Compound, Symmetry, System, Method, Remark, Result, measured
La2CuSi, Pmmm, -, HSE06, doubtful, average electron speed at the Fermi level 4.507 10⁵ m/s, -
copper aluminum disulfide (CuAlS2), P-4m2, at p = 3 GPa, r²SCAN, -, atomic volume 17.7 Å^3/atom, CuAlS2 (I-42d) at ambient pressure: volume 18.57 Å³/atom (diffraction)
GaB2NSb2, P3m1, -, PBEsol, without LO-TO splitting, highest Γ-point phonon frequency 880 cm^-1, -
In4AsSb3, P3m1, -, HSE06, doubtful: it includes the strain energy of another functional's geometry, formation energy -0.23 eV per atom, -